intermetallic OsRuAl4 (110) surface [C2/m], film 5.9 angstroms in thickness by DFT-LDA => WF 4.48 eV
lutecium (0001) surface [P63/mmc], film 10.7 angstroms in thickness by GGA-PBE => WF 3.18 eV; vs observed: Lu (P63/mmc): work function = 3.3 eV (experimental value quoted from Michaelson's 1977 compilation)
intermetallic V2Al5 (100) surface [P4/mbm], film 13.4 angstroms in thickness by GGA-PBE => WF 4.16 eV
iron monoboride (001) surface [Cmcm], film 8.9 angstroms in thickness by GGA-PBE => WF 5.02 eV; vs observed: FeB (Pnma): work function = 3.6 eV
AuGe2, (311) film, about 8 Å thick, with Sn for the outermost Ge by GGA-PBEsol => WF 4.40 eV
intermetallic Ti2RuAl (110) surface [P4/mmm], film 8.8 angstroms in thickness by SCAN => WF 4.61 eV
CuSnAs2 (copper tin arsenide) [I-42d], (110) slab, film 8.2 angstroms in thickness by r²SCAN => WF 4.91 eV
orthorhombic chromium monoboride (001) surface, film 7.2 angstroms in thickness by GGA-PBEsol (remark: doubtful) => WF 4.72 eV; vs observed: CrB (Cmcm): work function = 3.03 eV (298 K)
CdSn3O4 (cadmium tin oxide), substitutional Al on the Sn site (site 1 of 2) in a sheet, x_Al = 8.33% by GGA-PBEsol (remark: doubtful) => WF 3.73 eV
TiSi, (100) film, about 11 Å thick, with Zr for the outermost Ti by LDA+SOC => WF 3.70 eV
FeNi2 [I4/mmm], (001) surface, 21.2 Å film by GGA-PBE => WF 4.53 eV
PtPdSi2 (platinum palladium silicide) [P21/m], (010) slab, film 5.4 angstroms in thickness by GGA-PBEsol => WF 4.67 eV
Sn3CGe2 (11-20) surface [P3m1], film 6.1 angstroms in thickness by GGA-PBE => WF 4.25 eV
palladosilicide (dipalladium silicide), (10-10) slab, film 5.6 angstroms in thickness by DFT-LDA => WF 5.01 eV; vs observed: Pd2Si (P-62m): work function = 5.1 eV
WTeSe, two-dimensional structure by GGA-PBE (remark: doubtful) => WF 4.43 eV
cupric selenide [P4/nmm], two-dimensional structure, 2-layer stack by PBE+D3(BJ) => WF 5.48 eV
SbNbN2Cl2 [R3m], two-dimensional structure, 1L by PBE+D3(BJ) (remark: doubtful) => WF 6.15 eV
FeNiB2 [Pmn21], (010) surface, 15.3 Å film by GGA-PBE (remark: doubtful) => WF 4.31 eV
cobalt monoaluminide, thin (110)-oriented layer, around 10 angstroms thick, outermost aluminum swapped out for hafnium by GGA-PBE => WF 4.07 eV
L12-ordered AgAu3 (111) surface, film 9.4 angstroms in thickness by GGA-PBEsol => WF 5.07 eV
ordered W0.25Mo0.75C (100) surface [Imm2], film 5.8 angstroms in thickness by GGA-PBEsol => WF 4.42 eV
ilmenite FeTiO3 (0001) surface [R-3], film 9.2 angstroms in thickness by GGA-PBEsol => WF 4.32 eV
intermetallic Fe2CoNi (110) surface [P4/mmm], film 4.1 angstroms in thickness by WC => WF 4.72 eV
cubic dimagnesium germanide (311) surface, film 9.6 angstroms in thickness by PBEsol+D3(BJ) => WF 4.07 eV